Simulation summary

Compound & Space group & Theory & Result & experiment \\
\hline
hexagonal Ta$_{3}$Re$_{3}$SiB$_{2}$ & P-62m & r2SCAN meta-GGA & volumetric mass density 15.90 g/cm³; decomposition energy ΔE$_{d}$ (compound minus competing phases) 106 meV per atom; cohesive energy E$_{c}$ 7.58 eV/atom; DOS at E$_{F}$ 0.13 per eV per atom & - \\
orthorhombic CsBaInBr$_{4}$ & Imma & r2SCAN meta-GGA & mean atomic volume 50 Å3/atom & - \\
tetragonal ordered AlAs$_{0.25}$P$_{0.75}$ & I-42m & HSEsol & calculated direct gap E$_{g}$^dir 2.09 eV; volumetric mass density 2.75 g/cm³; decomposition energy ΔE$_{d}$ (compound minus competing phases) 3 meV per atom & - \\
tetragonal silicon ditelluride & P4$_{2}$/nmc & r2SCAN+rVV10 & mean atomic volume 31 Å3/atom & - \\
orthorhombic Ti$_{2}$O$_{3}$F & Amm2 & r2SCANh & magnetic moment 0.0 μ_B/atom & - \\
tetragonal CaOs$_{4}$Al$_{8}$ & I4/mmm & r2SCAN meta-GGA & mean atomic volume 16 Å3/atom & - \\
orthorhombic Mn$_{3}$NiZnGa & Immm & r2SCAN meta-GGA & magnetic moment 2.0 μ_B/atom & - \\
rhombohedral nitrogen(IV) oxide & R-3m & r2SCAN+D4 & heat of formation -0.1 eV/atom & - \\
rhombohedral Ca$_{5}$Mn$_{2}$O$_{7}$ & R-3m & r2SCAN+U & volumetric mass density 3.88 g/cm³; decomposition energy ΔE$_{d}$ (compound minus competing phases) 20 meV per atom & - \\
orthorhombic Na$_{3}$Al$_{2}$Sn$_{2}$Bi & Cmc2$_{1}$ & r2SCAN+rVV10 & mean atomic volume 27 Å3/atom & - \\
K3AuHg2Pb2 & C2/m & r2SCAN+rVV10 & incompressibility 19 GPa & - \\
Sc3GeB & Cmmm & r2SCAN meta-GGA & heat of formation -0.5 eV/atom & - \\
tetragonal MnHf$_{2}$Te$_{2}$ & I4/mmm & r2SCAN+rVV10 & mean atomic volume 24 Å3/atom & - \\
rhombohedral Cs$_{3}$Sc$_{2}$Br$_{9}$ & R-3m & HSE06 hybrid DFT & calculated electronic band gap 4.2 eV & - \\
ErIr3B2 & P6/mmm & r2SCAN meta-GGA & mean atomic volume 13 Å3/atom & ErIr3B2 (C2/m): volume 13.11 Å³/atom (diffraction) \\
orthorhombic nitrate radical & Cmme & r2SCAN+D4 & mean atomic volume 15 Å3/atom & - \\
TlC4N3 & P-1 & r2SCAN meta-GGA & mean atomic volume 19 Å3/atom & - \\
triclinic Na$_{2}$Fe$_{5}$F$_{12}$ & P-1 & r2SCAN+U & volumetric mass density 3.49 g/cm³; decomposition energy ΔE$_{d}$ (compound minus competing phases) 57 meV per atom & - \\
tetragonal TaVW$_{4}$Al$_{2}$ & P-4m2 & r2SCAN meta-GGA & heat of formation -0.2 eV/atom & - \\
RbNa2BN2 & I4/mmm & r2SCAN meta-GGA & magnetic moment 0.0 μ_B/atom & - \\
SrTiF6 & R-3 & HSE06 hybrid DFT & calculated electronic band gap 7.2 eV & - \\
tetragonal ordered Mg$_{0.5}$Cd$_{0.5}$S & I-42d & r2SCAN+rVV10 & volumetric mass density 3.52 g/cm³; decomposition energy ΔE$_{d}$ (compound minus competing phases) 29 meV per atom; cohesive energy E$_{c}$ 3.54 eV/atom & - \\
AgGaSiTe4 & I-4 & HSE06 hybrid DFT & calculated direct gap E$_{g}$^dir 2.16 eV & - \\
trigonal BiCmCl$_{6}$ & P-3 & HSE06 hybrid DFT & calculated electronic band gap 4.7 eV & - \\